Calculated properties

crystal, space group, case, method, remark, result, lab value
Hf3Zr3N4O6, Cm, -, DFT (PBE), doubtful, hole effective mass mh* harmonically averaged over directions 1.422 m₀, -
KBiTi2O6, P4/mmm, -, hybrid DFT (HSE06), -, theoretical minimum direct band gap 3.629 eV, "K0.5Bi0.5TiO3 (alloy, P4mm): optical gap 3.01 eV (ceramic, direct, (αhν)^2 plot, UV-visible Tauc plot)"
ordered CdS0.5Se0.5, P3m1, -, PET-OMat-S (machine-learned potential), -, shear modulus (VRH average) 16.09 GPa; modulus of elasticity (Hill average) 43.48 GPa; C11 70.82 GPa; C12 40.52 GPa; C13 33.62 GPa; C33 80.37 GPa, -
Ti2VHfO8, Cmm2, (100) plane strained biaxially by +1%, DFT (PBEsol), -, unit-cell edge length a 6.492 Å; unit cell dimension b 6.659 Å; c-axis lattice parameter 6.072 Å; calculated density 5.734 g cm⁻³; mean distance to the closest neighbouring atom 1.924 Å; minimum distance from Hf to its nearest neighbors 2.059 Å, -
3C-SiC, -, -, PBE0, -, theoretical minimum direct band gap 6.763 eV, "smallest direct gap 6.0 eV (3C, 298 K)"
ZrN, P6_3/mmc, "uniaxially strained by +1.5% along [11-20], zero transverse strain", DFT (LDA), -, mean distance to the closest neighbouring atom 2.264 Å; minimum distance from Zr to its nearest neighbors 2.264 Å; longest Zr bond length in the first coordination shell 2.283 Å, -
ordered Sn0.5Si0.125Ge0.375, Cm, (001) plane strained biaxially by -3%, DFT (PBEsol), -, N(E) within ~0.2 eV of EF 0.123 states/eV per atom; strain energy per atom 17.18 meV per atom; mean in-plane stress (negative in compression) -3.229 GPa, -
AlGaIn2As4, Pmm2, -, r2SCAN+D3(BJ), -, isotropic aggregate VS 2.663 km/s; Debye temperature ΘD from the average sound velocity 301.2 K, -
PtTaSe4, C2/c, +1.5% axial strain in the [010] direction, PBE+D3(BJ), -, cell volume per atom 21.4 Å³/atom, -
W3NbS2Se6, P3m1, (0001) plane strained biaxially by +1.2%, vdW-DF, -, N(E) within ~0.4 eV of EF 0.226 states/eV per atom, -
Mo2TiZrSi4, Pmm2, "uniaxially strained by +2% along [001], zero transverse strain", LDA (VWN), -, N(E) within ~0.2 eV of EF 0.641 states/eV per atom, -
cubic TaKO3, -, (001) plane strained biaxially by -2%, DFT (PBEsol), -, cell volume per atom 12.2 Å³/atom, "unstrained TaKO3 (Pm-3m): volume 12.69 Å³/atom (298 K, diffraction)"
CsRbMnHgF6, P42/mmc, -, LDA+U, doubtful: it includes the strain energy of another functional's geometry, ΔE relative to the F-43m configuration -82.93 meV per atom, -
NbTaLu2O8, P2, -, MACE-MPA-0+D3(BJ) (machine-learned potential), -, cell volume per atom 11.8 Å³/atom, -
TaNb3As2Bi2, Cm, -, DFT (PBEsol), -, ⟨d⟩ from the Bi site to its 6 NNs 2.879 Å, -
CoO2, -, "two-dimensional crystal, uniaxial strain of +0.8% in the sheet plane, transverse to the shortest primitive vector", DFT (PBEsol), -, workfunction 7.60 eV, -
Tl3AsS3, R3m, (11-20) plane strained biaxially by -1%, DFT (PBEsol), without LO-TO splitting, ω_max(Γ) 343 cm^-1, "unstrained Tl3AsS3 (R3m): highest zone-centre phonon 357 cm⁻¹ (powder, 77 K, infrared absorption)"
ZrSi5N8, I-4, -, DFT (PBE), doubtful, hole effective mass mh* harmonically averaged over directions 1.566 m₀, -
GaAsP2, -, "sheet, +1.5% uniaxial strain along a shortest lattice vector, other dimensions held", WC, doubtful, IP 5.64 eV, -
HfZr3N4, C2/m, "-3% uniaxial strain along [100], other dimensions held", PET-MAD-S 1.6 (machine-learned potential), -, strain energy per atom 12.17 meV per atom; uniaxial stress (tension positive) -11.04 GPa, -
ordered Mg0.25Cd0.75Te, P3m1, -, HSE06@PBE, -, theoretical minimum direct band gap 1.621 eV, -
willemite-II Si3N4, I-43d, pressure: 4 GPa, PBEsol0, -, theoretical E_gap 6.18 eV, Si3N4 (amorphous) at ambient pressure: band gap 5.0 eV (298 K)
TiHf2O6, I4/mmm, pressure: 8 GPa, DFT (PBEsol), -, theoretical E_gap 1.49 eV, -
K4ZnP2, R-3m, -0.5% biaxial strain in the (0001) plane, DFT (PBEsol), -, lowest optical phonon frequency at Γ (imaginary shown as negative) 53.36 cm^-1, -
RhCo, P4/mmm, pressure: 3 GPa, RPBE, -, cell volume per atom 12.7 Å³/atom, -
In2Si2O7, Fd-3m, -, HSE06@PBE, -, theoretical E_gap 3.73 eV, -
RuSi2, Fm-3m, -, DFT (LDA), -, lowest optical phonon frequency at Γ (imaginary shown as negative) 271.0 cm^-1, -
Mg3CTe, Pm-3m, +1.2% biaxial strain in the (001) plane, DFT (r2SCAN), -, strain energy per atom 2.299 meV per atom; mean in-plane stress (negative in compression) 1.701 GPa, -
ordered Mg0.5Zn0.5O, R-3m, (0001) plane strained biaxially by +0.8%, PBE+D3, -, strain energy per atom 1.284 meV per atom; mean in-plane stress (negative in compression) 2.593 GPa, -
NbTiSi2, Pmmm, -3% axial strain in the [010] direction, DFT (LDA), -, longest Nb bond length in the first coordination shell 2.875 Å; average transverse strain 1.270 %, -
Ni2LaP2, I4/mmm, -, DFT (r2SCAN), doubtful: it includes the strain energy of another functional's geometry, heat of formation -1.05 eV per atom, -
PdCo2, P-3m1, (0001) plane strained biaxially by -3%, DFT (r2SCAN), -, N(E) within ~0.2 eV of EF 0.762 states/eV per atom; average vF 4.187 10⁵ m/s; DOS spin polarization near EF -59.94 %; largest local magnetic moment (spin contribution) 1.995 Bohr magnetons; strain energy per atom 32.86 meV per atom; mean in-plane stress (negative in compression) -15.07 GPa, -